Computed values

PET-MAD-S 1.6 (machine-learned potential) run on InSc2Al4N7 [R3m, #160] finished: volume = 12.2 Å³/atom
DFT-r2SCAN run on BaSrCuO2F2 [Cmcm, #63] finished: elastic Debye temperature = 373.2 K
SevenNet-l3i5 (machine-learned potential) run on Na4TaNb3N8 [P-4] (remark: without LO-TO splitting) finished: highest zone-center phonon frequency = 886 cm-1
PET-OMat-S (machine-learned potential) run on MnFe4Al3 [P4/mmm] finished: shear modulus (Hill average) = 96.39 GPa, Young's modulus (Hill average) = 244.1 GPa, elastic constant C11 = 247.8 GPa, elastic constant C12 = 146.0 GPa, elastic constant C13 = 134.7 GPa, elastic constant C33 = 241.2 GPa
DFT-PBEsol run on Sr2OPo [P4/nmm, #129] finished: elastic constant C13 = 14.44 GPa, elastic constant C33 = 84.01 GPa, elastic constant C44 = 13.93 GPa, Poisson's ratio (Hill average) = 0.301
SevenNet-0 (machine-learned potential) run on HfNF [R-3m] finished: elastic constant C44 = 84.73 GPa, Poisson's ratio (Hill average) = 0.353, longitudinal speed of sound in a polycrystal = 5.155 km/s, transverse speed of sound in a polycrystal = 2.460 km/s, elastic Debye temperature = 364.0 K
MACE-MPA-0 (machine-learned potential) run on CrPt3 [P63/mmc] finished: elastic constant C44 = 48.72 GPa, Poisson's ratio (Hill average) = 0.342, longitudinal speed of sound in a polycrystal = 4.329 km/s, transverse speed of sound in a polycrystal = 2.120 km/s, elastic Debye temperature = 288.0 K
SG4 run on Sr2CuInO3S [P4/nmm, #129] finished: hole mass (harmonic mean over directions) = 0.919 m_e, median energy of the optical transitions = 6.105 eV
HISS run on C13H10N4O5 [C2, #5], under biaxial strain of -3% in the (010) plane (remark: doubtful) finished: hole mass (harmonic mean over directions) = 3.028 m_e
optPBE-vdW run on Cu2In3Bi2 [C2/m, #12] finished: density of states within about 0.2 eV of the Fermi level = 0.378 states/eV per atom
DD-r2SCANH run on ε-indium(II) selenide finished: calculated band gap = 1.49 eV; vs measured: band gap = 1.31 eV (4 K, near-band-edge photoluminescence peak)
DFT-HSE06 run on Sc4Co2NiZn [R-3m, #166] finished: bulk modulus = 112 GPa
DFT-r2SCAN run on Cd4HgSeTe4 [I4mm, #107], lattice parameters set to Pb4HgSeTe4 values finished: calculated band gap = 0.00 eV
MACE-MPA-0 (machine-learned potential) run on Cs3K3P2 [R-3m] (remark: without LO-TO splitting) finished: highest zone-center phonon frequency = 208 cm-1
DFT (LDA) run on oxygen [P42/mnm, #136] finished: net magnetic moment = 1.00 μB/atom
DFT-PBEsol run on AuCu4In [Cmmm, #65] finished: density of states within about 0.2 eV of the Fermi level = 0.297 states/eV per atom